Computed values

- W2MoS5Se (Cm), sheet, 1 layer: PBE+D3(BJ) (remark: doubtful) E_vac − E_VBM 5.50 eV
- PtAuIn4 (R-3m), (11-20) surface, 9.3 Å film: PBE (remark: doubtful) average DOS within approximately ±0.2 eV of the Fermi level 0.523 states/eV per atom
- hexagonal gallium(II) sulfide, isolated sheet, 2 layers: PBE+D3(BJ) cleavage energy Ecl 0.29 J/m2
- CoPd (0 0 1) (C2/m), 8.7 Å film: PBEsol surface energy γ 2.15 J/m2
- VW3Si8 (Immm): SevenNet-0 (machine-learned potential) volume 13.5 Å³ per atom
- ZrPtS2Te2 (Pm): rev-vdW-DF2 ΔEf -0.79 eV/atom
- ZrSiO4 (zirconium silicate) (Imm2), under -1.5% of biaxial strain in the (110) plane (on the ordered crystal's own axes): r2SCAN calculated largest Eg near the Fermi energy 5.423 eV, calculated energy gap between occupied and unoccupied states 5.423 eV [measured: unstrained ZrSiO4 (I41/amd): band gap 7.1 eV (estimate from synchrotron-excited luminescence spectra)]
- In2GaSe3 (P1): PET-MAD-S 1.6+D3(BJ) (machine-learned potential) volume 27.6 Å³ per atom
- CsCl-type ruthenium monosilicide (1 1 0) (Pm-3m), 6.2 Å film: PBE surface energy γ 1.69 J/m2
- TiNbAl6 (C2/m), (010) surface, 9.6 Å film: PET-OMAD-S (machine-learned potential) surface energy γ 1.96 J/m2
- Au3AgIn (11-20) (P3m1), 6.9 Å film: PBE+D3(BJ) electron work function 4.57 eV
- rutile hafnia (0 0 1), 4.8 Å film: PBEsol E_vac − E_VBM 4.76 eV
- Zn2SnGeO6 (R3): PBE+D3(BJ) electron effective mass 0.20 m0
- Sb2SSeTe (R3m), isolated sheet, 3 layers: PBE+D3(BJ) (remark: doubtful) E_vac − E_VBM 5.62 eV
- TiSiO4 (titanium orthosilicate) (Pmn21): PBE density 4.117 g cm⁻³, mean nearest-neighbour distance 1.842 angstrom, lattice parameter a 2.835 angstrom, cell parameter along the b axis 8.992 angstrom, unit-cell parameter c 4.429 angstrom, Ti–neighbour distance averaged over the 6 closest atoms 1.960 angstrom
- 1T-hafnium diselenide (P-3m1), isolated sheet, 1 layer: PBE+D3(BJ) EA 4.96 eV